First-principles data

- MnBi2Se4 (space group No. 12), (001) biaxial strain, ε = -1%: PET-OMat-S (machine-learned potential) mean atomic volume 27.3 Å³/atom
- wurtzite CdS, wurtzite input cell: DFT (r2SCAN) mean atomic volume 25.5 Å³/atom; vs observed: volume = 25.12 Å³/atom (diffraction)